Computed values

RbFeF6 (R-3m), spins up-up-down / WC / calculated bandgap 1.71 eV
BaCuTeF (P4/nmm) / r2SCAN+D3(BJ) / volume per atom 22.5 Å3/atom
ordered NaIn0.5Ga0.5S2 (Amm2) / DFT-HSE06 / CBM effective mass 0.25 m₀
Pb2MgSe3 (Immm), +3% biaxial strain in the (001) plane / DFT-HSE06 (remark: doubtful) / CBM effective mass 0.21 m₀
SrPtAu4 (P-6m2), at the lattice parameters of SrPtCu4 / DFT-PBEsol / average nearest-neighbor distance 2.611 angstrom / mean first-shell distance ⟨R⟩ for the Au site 2.561 angstrom
Ba4Pt (Pm-3m) / MACE-MPA-0 (machine-learned potential) / lowest optical phonon frequency at Γ (imaginary shown as negative) 37.29 cm-1
Co2PtMn (Pmmm) / PET-OMat-S (machine-learned potential) (remark: not the ground state) / modulus of rigidity (Hill average) 128.8 GPa / modulus of elasticity (Hill average) 292.6 GPa / Poisson's ratio (Voigt–Reuss–Hill average) 0.136 / longitudinal wave velocity of the polycrystalline aggregate 4.891 km s⁻¹ / aggregate shear-wave velocity VS 3.174 km s⁻¹ / Debye temperature from elastic constants 453.4 K
VFeAs2 (Pmc2_1) / PBEsol+SOC / total magnetic moment per atom 0.45 Bohr magnetons per atom
Pb5S2SeTe2 (I4mm), +3% biaxial strain in the (110) plane, other dimensions held / DFT-r2SCAN / strain energy 14.91 meV/atom / average in-plane stress (tensile positive) 2.367 GPa
BSeS (P-1) / PET-MAD-S 1.6+D3(BJ) (machine-learned potential) / volume per atom 23.6 Å3/atom
Ta2Co3NiSi4 (C222), at the lattice parameters of Hf2Co3NiSi4 / DFT-r2SCAN / incompressibility 184 GPa
TaNO (C2/m), biaxially strained by -1.6% in the (100) plane / DFT-r2SCAN / calculated bandgap 2.69 eV [observed: unstrained TaNO (C2/m): band gap 2.03 eV (powder, optical)]
C4H3N3 (Pc) / DD-r2SCANH / calculated min. direct gap 7.498 eV
HoNi3B2 (P6/mmm) / LDA+U (remark: not the ground state; doubtful) / near-Fermi-level density of states (DOS, window half-width ≈ 0.2 eV) 0.584 states/eV per atom
VFe2Sn3 (Cmmm) / DFT-PBEsol / calculated bandgap 0.00 eV
Pt5AlGe (P4/mmm), at the lattice parameters of Pt5InGe / DFT-r2SCAN / average nearest-neighbor distance 2.642 angstrom / mean bond length between the Al site and its 12 nearest neighbours 2.803 angstrom
PtPdRu6Si4 (Pm) / DFT-PBEsol / heat of formation -0.47 eV per atom
LaY2Co2B2P3 (I4/mmm) / PBEsol+DMFT / largest local d moment surviving at long times in the paramagnet 0.314 μB / maximum instantaneous local moment of a d shell 1.352 μB / quasi-particle mass in units of the bare band mass 1.482
Ni5In3 (Cmmm), biaxially strained by +1.6% in the (010) plane / DFT-HSE06 / calculated bandgap 0.00 eV
Pd5Zn3 (Cmmm) / DFT-r2SCAN / volume per atom 14.3 Å3/atom
CrRu2Rh6 (C2/m), biaxially strained by -1.2% in the (001) plane / DFT-HSE06 / calculated bandgap 0.00 eV
W2FePt9 (P4/mmm) / PET-OMat-S (machine-learned potential) / modulus of rigidity (Hill average) 87.51 GPa / modulus of elasticity (Hill average) 233.9 GPa / elastic constant C11 329.7 GPa / elastic constant C12 193.0 GPa / elastic constant C13 197.5 GPa / elastic constant C33 313.2 GPa
RbAgSiBr6 (P312) / rMS-RPBEl / volume per atom 39.0 Å3/atom
ordered Ga0.2Al0.8P0.2As0.8 (Imm2) / DFT-PBEsol / hole effective mass mh* harmonically averaged over directions 0.228 m₀